Computed values

Task: estimate the HSE06@PBE result for HfZrSi2O8 (I-4m2).
Answer: theoretical band gap 6.96 eV

Task: estimate the HSEsol result for BaSrTi2O6 (Amm2).
Answer: theoretical lowest direct band-gap energy E_dir 3.763 eV
When BaSrTi2O6 (alloy, Pm-3m) is measured, the smallest direct gap is 3.96 eV (film, optical transmittance).

Task: estimate the PBE+U result for GdOsB4 (Pbam).
Answer: volume per atom 10.4 A^3/atom

Task: estimate the r²SCAN result for 4H-silicon carbide (P63mc) (at a pressure of 6 GPa).
Answer: volume per atom 10.1 A^3/atom
Experiment gives SiC (51-layer polytype, R3m) at ambient pressure a volume of 10.34 Å³/atom (diffraction).